DFT results

Calculations on LiBa4Ir3N6 (Im-3m) with r2SCAN meta-GGA yield a shear modulus of 26 GPa and an E of 67 GPa.
With r2SCAN meta-GGA, we obtain for Cs2CuVTe4 (Pca21) a shear modulus of 6 GPa and an E of 16 GPa.
With r2SCAN+U, we obtain for Ag4Co3IrO8 (R-3m, #166) a shear modulus of 51 GPa and an E of 141 GPa.
With DFT (PBEsol), we obtain for In2Ni3Se2 shandite a shear modulus of 37 GPa and an E of 96 GPa.
With r2SCAN meta-GGA, we obtain for MoReTc2 (P42/mmc, #131) a shear modulus of 102 GPa and an E of 277 GPa.
With r2SCAN meta-GGA, we obtain for Be4Li (I4/m, #87) a shear modulus of 72 GPa and an E of 166 GPa.
With r2SCAN+rVV10, we obtain for BiSbSeTe2 (R3m, #160) a shear modulus of 20 GPa and an E of 50 GPa.
Calculations on SrCa3Sb4S8F4 (P1) with r2SCAN meta-GGA yield a shear modulus of 10 GPa and an E of 28 GPa.
With r2SCAN meta-GGA, we obtain for Ba3Be4Si4B4O21 (Pmn21) a shear modulus of 73 GPa and an E of 174 GPa.
Calculations on hafnium oxysulfide (Pnma, #62) with r2SCAN+rVV10 yield a shear modulus of 70 GPa and an E of 173 GPa.
With r2SCAN+rVV10, we obtain for CsBaAsSe4 (Pnma) a shear modulus of 6 GPa and an E of 15 GPa.
With r2SCAN+rVV10, we obtain for AlN (Fm-3m) a shear modulus of 243 GPa and an E of 565 GPa. When AlN (P63mc) is measured, the shear modulus is 130 GPa (polycrystal, ultrasonic). When AlN (hexagonal, P63mc) is measured, the Young's modulus is 345 GPa.
With r2SCAN meta-GGA, we obtain for C3NNb4 (R-3m, #166) a shear modulus of 191 GPa and an E of 474 GPa.
With r2SCAN+rVV10, we obtain for As4Hg3O8 (P21/c, #14) a shear modulus of 16 GPa and an E of 41 GPa.
Calculations on RhIr2Sn3 (Pmc21) with r2SCAN meta-GGA yield a shear modulus of 77 GPa and an E of 201 GPa.
Calculations on AsGe2SbSe2 (P3m1, #156) with r2SCAN+rVV10 yield a shear modulus of 24 GPa and an E of 60 GPa.